Computed values

When NbF5 (C2/m, no. 12) is calculated with rev-vdW-DF2, the lattice constant a is 9.616 Å, the lattice constant b is 14.482 Å, the lattice constant c is 5.086 Å and the cell angle β is 97.05 degrees. Experimentally, it has a = 9.486, b = 14.297, c = 4.989 Å (single crystal, 100 K, single-crystal XRD, on the paper's own axes).
We ran vdW-DF3-opt2 on NaTl-type LiIn and found that its volume is 19.9 Å³/atom. When LiIn (Fd-3m) is measured, the volume is 19.53 Å³/atom (diffraction).
We ran HSE06+D3 on Rb3Ti3O(PO4)3(P2O7) (Pca21, no. 29) and found that its lattice constant a is 18.168 Å, its lattice constant b is 6.277 Å and its lattice constant c is 14.697 Å. When it is measured, a = 18.297, b = 6.304, c = 14.794 Å (orthorhombic, single crystal, 296.15 K, single-crystal XRD, on the paper's own axes).
We ran revPBE on InP (remark: of the electrons alone, at long wavelengths) and found that its refractive index is 3.44 and its birefringence is 0.000. Experimentally, InP (F-43m) has a refractive index of 3.37.